DFT results

[r²SCAN] Nb-Co-Al compound NbCo2Al (space group P4/mmm, #123), (110) surface, 5.9 Å film: workfunction = 4.4 eV
[GGA-PBE] anti-ThCr2Si2-type BiLa2O2, (101) surface, 7.7 Å film: workfunction = 1.7 eV
[optB86b-vdW] Mo (space group Im-3m), (110) surface, 11.2 Å film: workfunction = 4.7 eV; vs measured: work function = 4.95 eV ((110) face)
[GGA-PBEsol] ZrMoN2 (zirconium molybdenum nitride) (space group P-6m2, #187), (11-20) surface, 5.9 Å film: workfunction = 3.8 eV
[GGA-PBE] Rh-Cu-Al compound RhCuAl4 (space group I422, #97), (100) surface, 12.1 Å film: workfunction = 4.2 eV
[GGA-PBE] WC-type niobium nitride, (11-20) surface, 5.9 Å film: workfunction = 4.0 eV; vs measured: NbN (phase not stated): work function = 3.92 eV
[r²SCAN] CHfNZr (space group R3m, #160), (11-20) surface, 8.1 Å film: workfunction = 3.0 eV
[r²SCAN] Mg-Li-Bi compound MgLiBi (space group F-43m, #216), (110) surface, 11.4 Å film: workfunction = 3.1 eV